DFT results

r2SCAN+rVV10 predicts that antipolar orthorhombic zirconia has a calculated energy band gap of 4.29 eV. In experiments on ZrO2 (phase not stated), the band gap is 5.8 eV (indirect).
hybrid DFT (HSE06) predicts that defect chalcopyrite HgIn₂Te₄ has a calculated energy band gap of 1.29 eV. Measurements on it find a band gap of 0.86 eV (defect chalcopyrite (uncertain), 298 K).
DFT (r2SCAN) gives Ho₃CrO₆ in R-3, No. 148 (remark: 4f levels left out) a calculated energy band gap of 2.92 eV.
hybrid DFT (HSE06) predicts that Cs₂SiB₄O₉ in C2, No. 5 has a calculated energy band gap of 6.44 eV.
r2SCAN+U gives CrP₂O₇ in P-1, No. 2 a calculated energy band gap of 0.36 eV.
hybrid DFT (HSE06) gives Pb2TeSe in R-3m a calculated energy band gap of 0.94 eV. In experiments on PbSe0.5Te0.5 (alloy, Fm-3m), the band gap is 0.3 eV (300 K, optical gap).
G0W0 with spin-orbit coupling predicts that B3 aluminum arsenide has a calculated energy band gap of 2.35 eV. In experiments on AlAs (F-43m), the band gap is 2.23 eV (4 K).
DFT (r2SCAN) predicts that LiSr₃TaO₆ in R-3c, No. 167 has a calculated energy band gap of 4.35 eV.